Calculated properties

compound & symmetry & system & method & remark & result & experimental value \\
\hline
HfTi3Se8 & P-3m1 & - & LAK & - & density of states within about 0.4 eV of the Fermi level 0.205 states/eV per atom & - \\
MgLaCu2Si2 & C2/m & neutral antisite magnesium on the silicon sublattice (Mg_Si), 24-atom host supercell & DFT (LDA) & - & density of states within about 0.4 eV of the Fermi level 0.328 states/eV per atom & - \\
güggenite (MgCu2O3) & - & copper-site bismuth (Bi_Cu), 25% Bi substitution & MN15-L & - & density of states within about 0.4 eV of the Fermi level 0.341 states/eV per atom & - \\
Nb8As3P5 & Pmm2 & Ta substituting for Nb (site 8 of 8), 12.5% Ta & DFT-PBEsol & - & density of states within about 0.4 eV of the Fermi level 0.264 states/eV per atom & - \\
NiZnAs & F-43m & nickel-site silver (Ag_Ni), 1 out of 8 & DFT-PBEsol & - & density of states within about 0.4 eV of the Fermi level 0.354 states/eV per atom & - \\
CaMg6Zn6 & P6/mmm & neutral antisite calcium on the zinc sublattice (Ca_Zn), 39-atom host supercell & r2SCAN+D3(BJ) & - & density of states within about 0.4 eV of the Fermi level 0.313 states/eV per atom & - \\
Ti2C & I41/amd & Cu substituting for Ti, 1 in 16 & optB88-vdW & - & density of states within about 0.4 eV of the Fermi level 0.676 states/eV per atom & - \\
Ti4NbMo3C4 & R3m & neutral hydrogen in an interstitial position (H_i), 24-atom host supercell & OFR2 & - & density of states within about 0.4 eV of the Fermi level 0.745 states/eV per atom & - \\
CuCr2Te4 & I41/amd & Fe substituting for Cu, 1 in 4 & DFT-PBEsol & doubtful & density of states within about 0.4 eV of the Fermi level 0.388 states/eV per atom; spin polarisation near the Fermi level 6.56 %; net spin moment of the cell 24.81 μB & - \\
fcc cobalt & - & - & DFT-PBEsol & - & density of states within about 0.4 eV of the Fermi level 1.146 states/eV per atom; spin polarisation near the Fermi level -60.95 %; largest spin moment on one atom 1.612 μB & Co (cubic close-packed (fcc), nanocrystalline, Fm-3m): ordered moment = 1.8 μB (film, 21.6 nm, for Co, 300 K, SQUID magnetometry) \\
Ta2Fe3Ni & R-3m & tantalum-site molybdenum (Mo_Ta), 1 out of 8 & DFT-r2SCAN & - & density of states within about 0.4 eV of the Fermi level 0.929 states/eV per atom; spin polarisation near the Fermi level -4.28 %; net spin moment of the cell 14.95 μB; largest spin moment on one atom 1.776 μB & - \\
Pt7Ni & Fm-3m & neutral boron in an interstitial position (B_i), 32-atom host supercell & DFT-HSE06 & doubtful: the cells may be in different spin or electronic states, so their differences needn't come from the stated change & density of states within about 0.4 eV of the Fermi level 0.600 states/eV per atom; spin polarisation near the Fermi level -24.97 %; net spin moment of the cell 14.56 μB; largest spin moment on one atom 1.437 μB & - \\
ZrNb2VN4 & Pmm2 & - & SCAN+rVV10 & - & density of states within about 0.4 eV of the Fermi level 0.387 states/eV per atom & - \\
CrPd14Ga & P4/mmm & - & DFT-HSE06 & - & density of states within about 0.4 eV of the Fermi level 0.582 states/eV per atom; spin polarisation near the Fermi level 48.02 %; largest spin moment on one atom 3.664 μB & - \\
Sb4AsTe7 & P-3m1 & arsenic-site phosphorus (P_As), 1 out of 4 & DFT (LDA) & - & density of states within about 0.4 eV of the Fermi level 0.390 states/eV per atom & - \\
MnAl12 & Im-3 & Cr substituting for Al, 1 in 24 & HSEsol & doubtful: the cells may be in different spin or electronic states, so their differences needn't come from the stated change & density of states within about 0.4 eV of the Fermi level 0.359 states/eV per atom; net spin moment of the cell 8.368 μB & - \\
Zr4RuRh & P4/mmm & - & HSE12s & - & density of states within about 0.4 eV of the Fermi level 0.640 states/eV per atom & - \\
Nb4VGa3 & I4/mcm & - & r2SCAN+SOC & - & density of states within about 0.4 eV of the Fermi level 0.633 states/eV per atom & - \\
Ca2CoC & I-42d & - & r2SCAN+SOC & - & density of states within about 0.4 eV of the Fermi level 0.586 states/eV per atom & - \\
BaMgAg2In & I-4m2 & - & DFT-r2SCAN & - & density of states within about 0.4 eV of the Fermi level 0.551 states/eV per atom & - \\
Mn6CN2 & P-31m & nitrogen-site chlorine (Cl_N), 1 out of 6 & SOGGA & - & density of states within about 0.4 eV of the Fermi level 0.839 states/eV per atom; spin polarisation near the Fermi level 12.50 %; net spin moment of the cell 41.76 μB; largest spin moment on one atom 2.542 μB & - \\
Cu5ZnO8 & F-43m & neutral oxygen vacancy (V_O) (next to 4 Cu), 28-atom host supercell & DFT (LDA) & - & density of states within about 0.4 eV of the Fermi level 0.875 states/eV per atom; net spin moment of the cell 0.001 μB; largest spin moment on one atom 0.001 μB & - \\
Ca2LaYGa4Si2Ge2 & C2/m & - & DFT-HSE06 & - & density of states within about 0.4 eV of the Fermi level 0.301 states/eV per atom; energy of mixing from Ca2LaYGa4Si4 and Ca2LaYGa4Ge4 in the C2/m structure 3.573 meV/atom & - \\
ordered La4Si0.5Ge2.5 & I-4 & - & DFT-r2SCAN & - & density of states within about 0.4 eV of the Fermi level 0.376 states/eV per atom & - \\